β-Cu2HgI4 (I-42m), +1.2% uniaxial strain along [110]; GFN1-xTB (tight binding); volume: 33.7 Å³ per atom; vs expt.: unstrained Cu2HgI4 (I-42m): volume = 32.45 Å³/atom (diffraction)
Mo3ReS8 (No. 187), -1.2% (0001) biaxial strain; PBE+D3(BJ); volume: 16.8 Å³ per atom
monoclinic ordered Sn$_{0.375}$Ge$_{0.625}$ (Cm, No. 8); GGA-PBEsol; volume: 27.0 Å³ per atom
triclinic InGa$_3$Al$_2$P$_2$As$_4$ (P1, No. 1), -2% [100] uniaxial strain; PET-OMat-S (machine-learned potential); volume: 23.3 Å³ per atom
tetragonal TiMoN (I-4m2, No. 119); PET-OMAD-S (machine-learned potential); volume: 11.7 Å³ per atom
SrBaRu2O6 (P4/mmm); MACE-MPA-0 (machine-learned potential); volume: 13.0 Å³ per atom
V4Ni3P8 (P-4m2); GGA-PBE; volume: 12.8 Å³ per atom
cubic lead hafnate, relaxed from Pm-3m; GGA-PBEsol; volume: 13.9 Å³ per atom; vs expt.: PbHfO3 (Pbam): volume = 14.12 Å³/atom (diffraction)